First-principles data

Formula	Symmetry	System	measured	Method	Remark	Cell volume per atom [Å³ per atom]
monoclinic ordered BaAl₂As₀.₅P₁.₅	P2₁	-1.5% uniaxial strain along [100]	-	PET-OMat-S (machine-learned potential)	-	25.1
alpha-MnS	-	at 6 GPa	MnS (Fm-3m) at ambient pressure: volume 17.82 Å³/atom (diffraction)	DFT-PBE	not the ground state	15.2
monoclinic CdCu₅O₆	Cm	-	-	DFT-PBEsol	-	11.7
rhombohedral Fe₃Co₃LiGe₄	R3m	+1% biaxial strain in the (11-20) plane	-	PET-OMat-S (machine-learned potential)	-	12.8
hexagonal AgLi₂F₃	P6₃/mcm	-	-	PET-MAD-S 1.6 (machine-learned potential)	-	10.8
Sr2HfRuO6	I4/m	-2% biaxial strain in the (100) plane	-	DFT-PBE	-	12.8
hexagonal AgMo₂KC₂	P-6m2	+0.75% uniaxial strain along [0001]	-	SevenNet-l3i5 (machine-learned potential)	-	16.3
rock-salt YSb	Fm-3m	-	volume 29.28 Å³/atom (diffraction)	DFT-PBEsol	-	28.6
orthorhombic GaCuSiO₄	I2₁2₁2₁	at 3 GPa	-	DFT-PBEsol	-	11.0
orthorhombic VGaS₄	Cmmm	at 6 GPa	-	MACE-MPA-0 (machine-learned potential)	-	17.4
Sr4AuInN2	Amm2	+1.2% uniaxial strain along [100]	-	DFT-PBEsol	-	24.3
cubic SnHgLu	F-43m	-	-	DFT-PBE	-	27.5
KLi7Fe2O6	C2/m	-	-	PBE+U	-	11.7
Ge5Si3	Cm	-	-	AM05	-	22.0
monoclinic SiBr₃	C2/m	-	volume 33.76 Å³/atom (173 K, diffraction)	DFT (LDA)	-	30.6
In2NSb	P3m1	-	-	DFT-PBEsol	-	22.4
Ga4TeSe3	P3m1	at 1 GPa	-	PBE+D3(BJ)	-	25.1
beta-InSe	-	at 1.5 GPa	-	MACE-MPA-0+D3(BJ) (machine-learned potential)	-	29.0
cubic Ti	Im-3m	-	volume 17.68 Å³/atom (298 K, diffraction)	DFT-PBE	-	17.3
rhombohedral AlBiO₃	R32	-	-	DFT-PBEsol	-	12.2
stannite-type SnFeCu₂Se₄	-	-0.5% uniaxial strain along [110]	-	MACE-MPA-0 (machine-learned potential)	-	23.5
Bi3SbSeTe5	Cm	-	-	PET-OMat-S+D3(BJ) (machine-learned potential)	-	32.4
HfPb	Pm-3m	-	-	DFT-PBE	-	23.8
tetragonal NiCoSi₄	P4/mmm	-1.2% biaxial strain in the (001) plane	-	GFN1-xTB (tight binding)	-	14.1
monoclinic Ga₂AlN₃	Cc	-1.5% uniaxial strain along [100]	-	PET-OMat-S (machine-learned potential)	-	11.3
A15 V3Pt	Pm-3n	+1.5% biaxial strain in the (110) plane	unstrained V3Pt (Pm-3n): volume 13.89 Å³/atom (diffraction)	DFT-PBE	-	14.2
α-quartz SiO2	P3221	-	volume 12.58 Å³/atom (298 K, diffraction)	PET-MAD-S 1.6 (machine-learned potential)	-	12.6
zinc-blende GaSb	F-43m	+0.75% uniaxial strain along [110]	-	PET-MAD-S 1.6 (machine-learned potential)	-	29.0
tetragonal ZrSe₂	P4₂/nmc	-	-	DFT-PBE	-	24.4
hexagonal W₃Cr₂N₅	P-6m2	-	-	PET-OMat-S (machine-learned potential)	-	9.7
Co2NiP2O8	P21/c	-	-	PBE+U	-	11.3
Te	Pm-3m	-	Te (P3221): volume 33.77 Å³/atom (diffraction)	MACE-MPA-0 (machine-learned potential)	-	32.6